Calculated properties

When the reaction cyclo[CH(SiCl3)CHCHCHCH]* → cyclo[CH(SiCl2)CHCHCHCH]* + Cl* on Si-terminated PtSi(011) (axes b < a < c) is calculated with RPBE//rev-vdW-DF2, the ETS − EIS, with the adsorbed reactant as initial state is 1.14 eV and the transition-state energy relative to the gas-phase reactant is 0.20 eV.

We ran r²SCAN ΔSCF on r²SCAN+rVV10 geometries on a Si atom (bonded to 2 H and I, and to O of the surface) of intact adsorbed SiH2I2 on amorphous Al2O3 with 7.2 OH per nm² (coverage 0.90 per nm²) (remark: its lab check passed, but had no case like this; one small patch, and a learned potential made the glass; the surface is metastable, as it has a lower form; partly dissociated, with a bond stretched by over 18%; a bond of the surface opens) and found that its Si 2p3/2 XPS peak position on a binding-energy scale zeroed at the adsorbate-free surface's vacuum level and calibrated with one measured line is 107.18 eV.

We ran RPBE//rev-vdW-DF2 on *CH₂NH₂ → *CH₂ + *NH₂ on the Al-terminated (110) facet of Al₃Ta and found that its ETS − EIS, with the adsorbed reactant as initial state is 1.53 eV.

We ran HSE06//r²SCAN+rVV10 on initially bare α-quartz SiO2(0001), closed by siloxane bridges, after replacing 1.4 O per nm² by 2 F each (1.44 nm² cell) and found that its highest occupied state of the slab's upper half relative to the vacuum level is -10.00 eV and its conduction band edge of the slab's upper half on the absolute (vacuum) scale is -1.53 eV.

When Au_Al-V_Al pair in AuAl₂ (Fm-3m) is calculated with r²SCAN (remark: this method missed its lab check on diffusion in compounds), the effective formation energy at 300 °C and exact stoichiometry is 2.92 eV.

When the gas-phase dissociation GaMe2(dmae) → GaMe2 + dmae (dmae: 2-dimethylaminoethoxo) is calculated with ωB97M-V//ωB97X-D3(BJ) (remark: not checked against measurements), the bond dissociation energy (BDE) at 0 K is 4.71 eV.

When a silicon–carbon defect pair (Si(Hf)–C(O)) in monoclinic HfO₂ (P2₁/c) (charge +1, spin 1/2, on the O site with 4 Hf at a mean 2.20 Å, about C1 symmetry, nucleus: Si with 3 O at 1.64 to 1.67 Å and 1 C at 1.85 Å, part of the defect, 1.85 Å from the atom with the most spin) is calculated with PBEsol on HSE06 geometries (remark: this charge is never the stable one; the isotropic part lacks core polarization), the A_iso(²⁹Si) is 34.8 MHz and the anisotropic part b of the silicon-29 hyperfine interaction (where A∥ = a + 2b) is -3.39 MHz.

We ran RPBE on a 6-atom rhodium cluster supported on bare β-Mo₂N(001) (no reaction with the surface) (remark: the same calculation in r2SCAN+rVV10 missed its lab check; the flat form isn't level) and found that its energy of the heaped or upright form less the flat-lying form is -0.08 eV.

When LaPdSn (Pnma) (r2SCAN structure, axes b < a < c) is calculated with r²SCAN + Boltzmann transport with a constant mean free path (remark: this method missed its lab check), the low-field ordinary Hall constant at 295 K for a field applied along the a direction (positive if hole-like) is 5.54 ×10⁻¹⁰ m³/C, the ordinary Hall effect (OHE) coefficient in a weak b-axis magnetic field at 295 K (negative for electrons) is -4.67 ×10⁻¹⁰ m³/C, the ordinary Hall coefficient R0 in the low-field limit (T = 295 K, H ∥ c, negative for electrons) is 4.06 ×10⁻¹⁰ m³/C and the ordinary RH at 295 K (low-field limit, directional average, negative if electron-like) is 1.65 ×10⁻¹⁰ m³/C.

When gaseous W2Br8S2 in the saturated vapor over solid W2Br8S2 (2 formula units per primitive cell of the P21/c molecular crystal) is calculated with rev-vdW-DF2 (remark: this method missed its lab check on differences between like compounds; melting and decomposition are ignored; the crystal's vibrations may need more k-points; this functional's sublimation energies depend on the pseudopotentials), the vapour-phase mole fraction at the temperature where the vapour pressure reaches 1 Torr is 1.3e-07.

When a surface Ta atom (bonded to 5 C; 0.2 Å below the surface's top heavy atom; one of 13 alike) of bare (100) face of TaC is calculated with PBEsol ΔSCF on r²SCAN+rVV10 geometries (remark: its lab check passed, but had no case like this), the ΔBE(Ta 4f7/2) vs. the substrate peak is -0.11 eV.

When the gas-phase dissociative ionization e⁻ + BMe2(OAc) → BMe2 + OAc⁺ (rearranged) + 2 e⁻ is calculated with CCSD(T)//ωB97X-D3(BJ) (remark: not checked against measurements), the thermodynamic threshold energy at 0 K is 13.43 eV.

When AlN (P6₃mc) (wurtzite, (10-10)[0001] shear, all other stress components relaxed) is calculated with r²SCAN, the strain energy at 1.4% shear strain is 0.8 meV/atom, the strain energy at 3.5% shear strain is 4.9 meV/atom, the strain energy at 7% shear strain is 19.6 meV/atom, the strain energy at 10.5% shear strain is 44.0 meV/atom, the strain energy at 14% shear strain is 77.6 meV/atom and the strain energy at 17.5% shear strain is 120.0 meV/atom.

When the reaction Al(CH₃)₂* + TiI₄* → Al(CH₃)₂I* + TiI₃* on the Al-terminated Al₃Ti(110) surface is calculated with r²SCAN+rVV10//rev-vdW-DF2 (remark: this method puts whole depositions too far uphill; may include the slab's own magnetism; an adsorbate has partly split), the ΔEr (each adsorbed species calculated separately) is 0.05 eV.

We ran r²SCAN on IrSi (Pnma) and found that its a is 5.548 Å, its unit-cell edge length b is 3.262 Å and its unit-cell parameter c is 6.273 Å. Experimentally, it has a = 5.546 Å (powder, on the paper's own axes).

When an O atom (bonded to 2 Ga and 1 Zn; to 1 In, 2 Ga and 2 Zn without the defect; 2.70 Å from the defect) at an O vacancy (charge +2; the missing O was bonded to 2 In and 1 Ga; nearest metals Ga at 2.4 Å, In at 2.5 Å, In at 2.5 Å, Ga at 3.0 Å and Zn at 3.1 Å) in a-InGaZnO₄ is calculated with r²SCAN (remark: such values missed their lab check; a learned potential made the glass), the ¹⁷O quadrupole coupling C_Q (eQV_zz/h) is -3.30 MHz and the asymmetry ηQ of the quadrupole coupling tensor is 0.58.

We ran rev-vdW-DF2 on the reaction Ru(CH2CHCH2)2(cod)* + O* → Ru(CH2CHCH2)(CH2CHCH)(cod)* + OH* on Ru(0001) (cod: 1,5-cyclooctadiene) (remark: this method puts whole depositions too far uphill) and found that its ΔEr (each adsorbed species calculated separately) is -1.85 eV.

We ran rev-vdW-DF2 on the H₂ adsorbate on a Si/Ti-terminated (131) slab of C54-type TiSi₂ (bulk axes a < b < c) (remark: this method missed its lab check) and found that its surface binding energy of the adsorbate, Eb (negative if bound) is -0.39 eV.

We ran rev-vdW-DF2 on SiH₃F* dissociation to SiH₃* + F* on Ni-terminated δ-Ni₂Si(100) (cell axes ordered b < a < c) (remark: this method missed its lab check; it probably has a faster way to split; only an estimate, as no saddle converged) and found that its ETS − EIS, with the adsorbed reactant as initial state is 0.83 eV and its transition-state energy relative to the gas-phase reactant is -0.97 eV.

We ran TASK on r²SCAN geometries on bulk Ge (Fd-3m) containing Bi_Ge defects at a site fraction of 1.56% (6.8×10²⁰ cm⁻³) (neutral dopants arranged periodically, fixed undoped r2SCAN cell, without spin-orbit interaction, Ec evaluated at L) (remark: not checked against measurements) and found that its root-mean-square matrix element for electron scattering by dopants, multiplied by the cell volume, at wavevector transfer 0.96 Å⁻¹ and 0.02 eV from the band edge is 31 eV Å³.

When IrBi₂ (P2₁/c) (r²SCAN geometry, b < a < c setting) is calculated with HSE06 + Boltzmann transport with a constant mean free path (remark: not checked against measurements; without dispersion, so weakly bound layers or chains may lie too far apart; its Fermi surface is small, so slight doping could change this greatly), the transverse orbital magnetoresistance Δρ/ρ at Bλ = 100 T nm (averaged over three axes) is 5.7 %, the transverse orbital magnetoresistance Δρ/ρ at Bλ = 1000 T nm (averaged over three axes) is 260 %, the longitudinal orbital MR (three-axis average, field × mean free path = 100 T nm) is 1.5 % and the longitudinal orbital MR (three-axis average, field × mean free path = 1000 T nm) is 16 %.

When substitutional Cl at the O site in a-InGaZnO with In:Ga:Zn = 1:3:6 (charge -1, as a chloride ion, with two electrons trapped near it, with Cl bonded to In at 2.69 Å, In at 2.69 Å, Zn at 2.79 Å, In at 2.92 Å, In at 2.98 Å) is calculated with r²SCAN (remark: a learned potential made the glass), the harmonic frequency of the defect's highest localized mode with the host clamped is 214 cm-1 and the QTAIM charge of that Cl atom is -0.71 e.

We ran optB88-vdW//rev-vdW-DF2 on *CH₂C(CH₂)NCH → *CH₂C(CH₂)N + *CH on the Si-terminated (111) facet of CoSi₂ (remark: not checked against measurements) and found that its ΔEr (each adsorbed species calculated separately) is 0.20 eV.

We ran RPBE//rev-vdW-DF2 on the conversion of adsorbed RhCl(CO)₂ and adsorbed AlH₂ into adsorbed Rh(CO)₂ and adsorbed AlH₂Cl on Al/Rh-terminated RhAl(110) (remark: this method puts whole depositions too far uphill) and found that its ΔEr (each adsorbed species calculated separately) is -1.56 eV.

When gaseous Al(CH3)3 (10 Pa in 100 Pa of N2) is calculated with unimolecular rate theory on r²SCAN-D4//PBE0-D3(BJ) (remark: the same calculation in ωB97M-V missed its lab check on main-group rates), the log10(k_max / s⁻¹) for total one-step unimolecular decomposition at 100 °C, with k_max an upper bound is -27.1, the log10(k_max / s⁻¹) for total one-step unimolecular decomposition at 200 °C, with k_max an upper bound is -17.6, the log10(k_max / s⁻¹) for total one-step unimolecular decomposition at 300 °C, with k_max an upper bound is -11.4, the log10(k_max / s⁻¹) for total one-step unimolecular decomposition at 400 °C, with k_max an upper bound is -7.1 and the minimum possible temperature for the overall single-step unimolecular decomposition rate to reach 0.01 s⁻¹ is 575 °C.

We ran LDA on r²SCAN+rVV10 geometries on an m-ZrO₂ (-111) slab in vacuum (P21/c, 6 cation layers) (bare, doped with 1 Si for Zr per 44 Å² cell, dopants in the middle layers) (remark: not checked against measurements) and found that its reaction energy for Si doping from alpha-cristobalite, expelling monoclinic-phase ZrO₂ is 1.968 eV per Si and its abs. change in face-to-face E_vac offset (doped vs. undoped) is 0.40 eV.

When surface-bound Mo(CO)₄ on silicon-terminated tetragonal MoSi₂(112) is calculated with rev-vdW-DF2 (remark: some starts fell apart, so it may be short-lived), the q_ads (Bader) is -1.74 e, the Δφ on adsorption at 1.24 nm² per adsorbate is 0.35 eV and the highest harmonic wavenumber of the adsorbate is 1997 cm-1.

We ran scalar-relativistic LDA on the cesium–rhenium neutral-atom pair in isolation (most stable electronic state found, E = 0 for the dissociated atoms) (remark: not checked against measurements) and found that its pair interaction energy at an interatomic distance of 0.4 Å is 8680.5 eV, its pair interaction energy at an interatomic distance of 0.45 Å is 6013.7 eV, its pair interaction energy at an interatomic distance of 0.5 Å is 4316.1 eV, its pair interaction energy at an interatomic distance of 0.6 Å is 2386.7 eV, its pair interaction energy at an interatomic distance of 0.7 Å is 1373.4 eV and its pair interaction energy at an interatomic distance of 0.8 Å is 814.0 eV.

When the reaction Ir(acac) + SiH₂Cl₂ → Ir(SiH₂Cl)(acac)Cl in the gas phase (acac: acetylacetonate) is calculated with PBE0-D3(BJ)//ωB97X-D3(BJ) (remark: the same calculation in ωB97M-V missed its lab check on activation energies), the activation enthalpy at 298 K relative to the separated reactants on the singlet surface is -94.8 kJ/mol.

We ran r²SCAN+rVV10 on an inhibitor layer of imidazole (bound by imidazole → C3H3N2* + H*, opening a bond of the surface) on a-Si₃N₄ with 4.3 NH₂/nm² and 4.3 NH/nm² (in-plane cell area 1.16 nm², areal density of 0.9 molecules/nm²) (remark: one patch of a glass that a learned potential made; sensitive to the site; the slab has a lower form; this layer may not form) and found that its top of the occupied states of the slab on the absolute (vacuum) energy scale is -5.41 eV and its lowest unoccupied eigenvalue of the slab, aligned to the vacuum level is -1.31 eV.

We ran r²SCAN+rVV10//rev-vdW-DF2 on the reaction Hhfac* → hfac* + H* on Ir(111) (Hhfac: hexafluoroacetylacetone (enol), hfac: hexafluoroacetylacetonate) (remark: the same calculation in rev-vdW-DF2 missed its lab check) and found that its ETS − EIS, with the adsorbed reactant as initial state is 0.82 eV and its transition-state energy relative to the gas-phase reactant is -1.56 eV.

When the lithium–iridium neutral-atom pair in isolation (lowest electronic state found, interaction energy divided by the bare nuclear Coulomb repulsion) is calculated with scalar-relativistic r²SCAN (remark: not checked against measurements), the screening function at r = 0.4 Å is 0.0861, the screening function at r = 0.45 Å is 0.0692, the screening function at r = 0.5 Å is 0.0559 and the screening function at r = 0.6 Å is 0.0373.